Simulation summary

compound & symmetry & case & theory & remark & result & measured \\
\hline
Ca2MgMoO6 & R3 & (0001) surface plane & DFT (r2SCAN) & may be polar & E_surf 1.29 J m⁻² & - \\
germanium arsenide & C2/m & - & hybrid DFT (HSE06) & - & computed smallest direct gap 1.63 eV; computed band gap with SOC 1.62 eV & band gap = 0.8 eV (monoclinic layered, single crystal, 77 K, scanning tunnelling spectroscopy) \\
AgZn2BSe4 & I-42m & (110) surface plane & DFT (r2SCAN) & - & E_surf 0.34 J m⁻² & - \\
MoAlB MAB phase & - & - & DFT (r2SCAN) & - & theoretical density 6.41 g/cm^3; energy above the lowest-energy combination of other phases -44 meV/atom; cohesion energy 5.62 eV atom⁻¹; density of states at the Fermi level 0.22 per eV per atom & density = 6.373 g/cm³ \\
Sc4ZrNb3Al6 & P6mm & (11-20) surface & DFT (r2SCAN) & - & E_surf 1.77 J m⁻² & - \\
Pt5Si9 & P63/mmc & - & DFT (r2SCAN) & - & heat of formation -0.47 eV atom⁻¹ & - \\
Be27S26 & F-43m & - & hybrid DFT (HSE06) & - & computed E_gap 2.81 eV & - \\
Y7Ge6Se20 & P2/m & (001) surface & r2SCAN+rVV10 & - & WF 6.47 eV & - \\
Cs2Mo3O10 & C2/c & - & an optimally tuned hybrid with spin-orbit coupling & - & computed E_gap 5.95 eV & - \\
Zr3Ta2Ga3C & P63/mcm & (10-10) surface plane & DFT-PBEsol & - & WF 4.98 eV & - \\
SrAu2SnSe4 & C2221 & - & DFT (r2SCAN) & - & computed E_gap 0.91 eV & - \\
tetragonal BiOCl & P4/nmm & - & r2SCAN+rVV10 & - & magnetic moment 0.00 μ_B/atom & - \\